| Compound | Space group | Method | Computed bandgap energy [eV] | observed |
|---|---|---|---|---|
| PtSeS | P3m1 | hybrid DFT (HSE06) | 1.25 | - |
| ScV2B2O | Cmmm | DFT (PBE) | 0.00 | - |
| gamma-tellurium dioxide | - | DD-r2SCANH with spin-orbit coupling | 4.88 | TeO2 (amorphous): optical gap = 3.44 eV |
| ZrFe2Si2 | I4/mmm | DFT (r2SCAN) | 0.00 | - |
| NbOI2 | C2 | hybrid DFT (HSE06) | 1.69 | NbOI2 (C2): optical gap = 1.74 eV (nanostructure, 100 nm, optical absorption) |
| Rb2KAlF6 | Fm-3m | DD-r2SCANH with spin-orbit coupling | 12.65 | - |
| KLaSe2 | R-3m | an optimally tuned hybrid with spin-orbit coupling | 3.57 | - |
| Pt3RhTe5 | P-3m1 | r2SCAN+rVV10 | 0.00 | - |
| TlCu2InS4 | I-4 | DFT (r2SCAN) | 0.00 | - |
| CsGaO2 | Ima2 | hybrid DFT (HSE06) | 4.91 | - |
| ordered Zr0.5Ti0.5I2 | Pmn2_1 | hybrid DFT (HSE06) | 1.08 | - |
| TlBiPo2 | Fd-3m | hybrid DFT (HSE06) | 0.38 | - |
| CuCoSe2Br4 | Cc | hybrid DFT (HSE06) | 1.00 | - |
| LuCmO3 | R-3 | DFT (r2SCAN) | 3.39 | - |
| silver(I) fluoride | C2/c | hybrid DFT (HSE06) | 1.19 | AgF (phase not stated): band gap = 2.8 eV (single crystal, indirect) |
| potassium tetrahydroborate | P4_2/nmc | DD-r2SCANH | 9.76 | - |
| calcium carbonate | P2_12_12_1 | hybrid DFT (HSE06) | 7.09 | - |
| LaIrSi3 | I4mm | DFT (r2SCAN) | 0.00 | band gap = 0 eV (a metal, no gap) |
| Li2AgAlP2 | P-4m2 | DFT (r2SCAN) | 1.32 | - |
| NaLi2P | P6_3/mmc | hybrid DFT (HSE06) | 1.95 | - |
| Sr3SnH2 | Cmcm | hybrid DFT (HSE06) | 0.57 | - |
| Na4GeO3 | Cc | DFT (r2SCAN) | 2.25 | - |
| Li2ZrTeO6 | R3 | hybrid DFT (HSE06) | 4.86 | band gap = 4.08 eV |
| GdU2O5F | P-3m1 | DFT (r2SCAN) | 0.36 | - |